LiCuIBr (#160)
functional: LDA
remark: doubtful: it includes the strain energy of another functional's geometry
formation energy from the elements: -0.92 eV per atom

orthorhombic iron tetraboride
functional: rev-vdW-DF2
remark: doubtful: it includes the strain energy of another functional's geometry
formation energy from the elements: -0.19 eV per atom

WTiC2 (#156)
functional: PBEsol
formation energy from the elements: 0.10 eV per atom

LiBiO2 (R-3m)
functional: LDA
formation energy from the elements: -1.58 eV per atom

PbTiCSe (P3m1)
functional: PBE
remark: doubtful: it includes the strain energy of another functional's geometry
formation energy from the elements: 0.04 eV per atom

CoRuSi2Ge2 (#166)
functional: PET-OMat-S (machine-learned potential)
formation energy from the elements: -0.18 eV per atom

BaCuGaH6 (#216)
functional: PBE
formation energy from the elements: -0.04 eV per atom

TaRhRu2 (#123)
functional: PBEsol
formation energy from the elements: -0.33 eV per atom

GeSnS3Se (#156)
functional: optB86b-vdW
remark: doubtful: it includes the strain energy of another functional's geometry
formation energy from the elements: -0.37 eV per atom

Hf3Si3N8 (#174)
functional: PBE
formation energy from the elements: -1.14 eV per atom

ScBN2 (#156)
functional: rev-vdW-DF2
formation energy from the elements: -0.67 eV per atom

Lu6ZnGeC2 (P4/mmm)
functional: PET-MAD-S 1.6 (machine-learned potential)
formation energy from the elements: -0.60 eV per atom

YSc2InN4 (#139)
functional: PBEsol
formation energy from the elements: -1.37 eV per atom

La2Sc2N3F3 (#6)
functional: SevenNet-l3i5+D3(BJ) (machine-learned potential)
formation energy from the elements: -2.58 eV per atom

Pd4VSi (#59)
functional: r2SCAN
remark: not the ground state; doubtful: it includes the strain energy of another functional's geometry
formation energy from the elements: -0.33 eV per atom

CoPtSi2 (#25)
functional: PBE
formation energy from the elements: -0.48 eV per atom

MgCrO4 (I41/amd)
functional: TPSS
remark: doubtful: it includes the strain energy of another functional's geometry
formation energy from the elements: -2.00 eV per atom
observed: MgCrO4 (phase not stated): formation enthalpy = -1342.8 kJ/mol (298 K)

Ni4AuCuSn2 (R-3m)
functional: PBEsol
formation energy from the elements: -0.17 eV per atom

Sc2O2Te (#139)
functional: PBE
formation energy from the elements: -2.74 eV per atom

Pb4Se3Te (#44)
functional: PBEsol
formation energy from the elements: -0.38 eV per atom

SiO2 (P6222)
functional: LDA
formation energy from the elements: -3.14 eV per atom
observed: SiO2 (quartz α): formation enthalpy = -910.9 kJ/mol, or -3.1468 eV/atom

TiMn2 (#194)
functional: PBE
remark: doubtful: it includes the strain energy of another functional's geometry
formation energy from the elements: -0.23 eV per atom
observed: formation enthalpy = -86.75 kJ/mol (298 K, drop calorimetry)

Na2Bi2Se3S (#44)
functional: PET-MAD-S 1.6 (machine-learned potential)
formation energy from the elements: -0.84 eV per atom

In6GaP5As2 (#107)
functional: r2SCAN
formation energy from the elements: -0.08 eV per atom

Hf2Zr2C3N (#160)
functional: LAK
remark: doubtful: it includes the strain energy of another functional's geometry
formation energy from the elements: -1.25 eV per atom

magnesium aluminate (#62)
functional: PBE
formation energy from the elements: -2.85 eV per atom
observed: MgAl2O4 (spinel, Fd-3m): formation enthalpy = -2288 kJ/mol (298 K)

Ga2Cu (#123)
functional: PBE
formation energy from the elements: 0.02 eV per atom

CdTe2 (#205)
functional: MACE-MPA-0+D3(BJ) (machine-learned potential)
formation energy from the elements: -0.21 eV per atom

SnSi5C6 (Cm)
functional: PBEsol
formation energy from the elements: -0.03 eV per atom

wurtzite magnesium selenide (#186)
functional: PET-OMat-S (machine-learned potential)
formation energy from the elements: -1.26 eV per atom
observed: MgSe (phase not stated): formation enthalpy = -272.9 kJ/mol

Ga2Al2PSb3 (#115)
functional: MACE-MPA-0 (machine-learned potential)
formation energy from the elements: -0.20 eV per atom

Ga4AlIn3Sb8 (#160)
functional: LDA
formation energy from the elements: -0.08 eV per atom